formula & space group & system & experiment & theory & remark & result \\
\hline
GaBP$_2$ & P-4m2 & - & - & GW (G0W0 from LDA) & - & theoretical energy gap 1.31 eV \\
GaAlSb2 & P-4m2 & +3% uniaxial strain along [110] & - & LDA & - & lowest q = 0 optical phonon frequency ν$_{opt}$ (minus sign if imaginary) 58.17 1/cm \\
LiCo$_7$O$_8$ & R-3m & - & - & PET-OMat-S (machine-learned potential) & doubtful; without LO-TO splitting & highest-frequency Γ mode without LO–TO splitting 488 1/cm \\
ordered Sc$_{0.5}$Al$_{0.5}$N & P3m1 & on the lattice of InAlN2 & - & r2SCAN & - & theoretical lowest direct band-gap energy E$_{dir}$ 3.228 eV \\
HfWO$_5$ & Pmn2$_1$ & -2% biaxial strain in the (010) plane & - & RPBE & - & average electron effective mass 0.87 m_e \\
Cs$_2$PtH$_6$ & Fm-3m & - & - & vdW-DF & - & G$_{Hill}$ 5.54 GPa; Hill-averaged Young's modulus 14.69 GPa; single-crystal elastic constant C11 21.55 GPa; single-crystal elastic constant C12 10.25 GPa; single-crystal elastic constant C44 5.47 GPa \\
wurtzite Si$_{0.5}$Ge$_{0.5}$ & - & - & - & PBE & - & theoretical lowest direct band-gap energy E$_{dir}$ 0.364 eV \\
HfWCSi & R3m & -1.6% biaxial strain in the (0001) plane & - & PBEsol & - & mean atomic volume 13.8 A^3/atom \\
ScYAl$_2$O$_6$ & P-3m1 & - & - & PBE & - & orientationally averaged effective hole mass (harmonic average) 1.198 m_e \\
CaPb2 & P63/mmc & - & - & PBE+D3(BJ) & - & N(E) within ~0.4 eV of E$_F$ 0.431 states/eV per atom \\
GeSnI4 & - & sheet & - & PBEsol+D3 & doubtful & orientationally averaged effective hole mass (harmonic average) 1.205 m_e \\
Al$_2$Cu & P-3m1 & +1% uniaxial strain along [1-100] & - & PET-MAD-S 1.6 (machine-learned potential) & - & E$_{strained}$ − E$_{unstrained}$ 0.520 meV per atom; uniaxial normal stress (compression negative) 1.145 GPa \\
silicon(IV) oxide & P6$_3$22 & - & a = 5.01 Å (β-tridymite (intermediate)); SiO2 (amorphous, fused quartz): density = 2200 kg/m³ (298 K) & PBE & - & unit-cell edge length a 5.113 Å; c-axis lattice parameter 8.629 Å; ρ 2.042 g cm⁻³; average nearest-neighbor distance ⟨d$_{NN}$⟩ 1.620 Å \\
MnFe2Si & Fm-3m & -1.2% uniaxial strain along [111] & unstrained MnFe2Si (Fm-3m): volume = 10.92 Å³/atom (diffraction) & MACE-MPA-0 (machine-learned potential) & - & mean atomic volume 10.8 A^3/atom \\
Fe$_2$Pt$_3$CoNi$_2$ & Pmm2 & - & - & PBEsol & - & magnetization M 1.28 Bohr magnetons per atom \\
Pb$_2$Bi$_2$Se$_5$ & P-3m1 & - & - & GW (G0W0 from PBE) & - & theoretical lowest direct band-gap energy E$_{dir}$ 0.596 eV \\
CdPSe$_3$ & - & two-dimensional (2D) nanosheet, +1% biaxial strain in its plane & - & WC & - & theoretical lowest direct band-gap energy E$_{dir}$ 1.600 eV \\
cubic zirconium trialuminide & - & - & ZrAl3 (I4/mmm): formation enthalpy = -206 kJ/mol (at 298 K, by solution calorimetry) & MACE-MPA-0 (machine-learned potential) & - & E$_{form}$ -0.47 eV atom⁻¹ \\
RbOs2O6 & Fd-3m & +1% biaxial strain in the (001) plane & - & PET-OMat-S (machine-learned potential) & - & E$_{strained}$ − E$_{unstrained}$ 2.107 meV per atom; average of the two in-plane principal stresses (tension taken as positive) 2.201 GPa \\
VW$_4$ & Fmmm & - & - & PBE & - & N(E) within ~0.2 eV of E$_F$ 0.463 states/eV per atom \\
YAl$_4$N$_5$ & R-3m & - & - & SevenNet-0 (machine-learned potential) & - & single-crystal elastic constant C44 116.9 GPa; Hill-averaged Poisson ratio 0.340; isotropic aggregate V$_P$ 8.575 km/s; v$_t$ (polycrystal) 4.218 km/s; Debye temperature from elastic constants 660.0 K \\
CsCdSb & P4/nmm & - & - & vdW-DF-cx & - & N(E) within ~0.2 eV of E$_F$ 0.093 states/eV per atom; G$_{Hill}$ 11.19 GPa; Hill-averaged Young's modulus 28.60 GPa; single-crystal elastic constant C11 42.58 GPa; single-crystal elastic constant C12 9.60 GPa; single-crystal elastic constant C13 14.06 GPa \\
ordered Sn$_{0.5}$Si$_{0.5}$O$_2$ & P2$_1$ & +1.5% uniaxial strain along [010] & - & PBE & - & mean atomic volume 16.8 A^3/atom \\
ordered W$_{0.5}$Mo$_{0.5}$Te$_2$ & P2$_1$/m & -1.6% biaxial strain in the (001) plane & - & PBE+D3(BJ) & - & N(E) within ~0.4 eV of E$_F$ 0.315 states/eV per atom; E$_{strained}$ − E$_{unstrained}$ 5.662 meV per atom; average of the two in-plane principal stresses (tension taken as positive) -2.186 GPa \\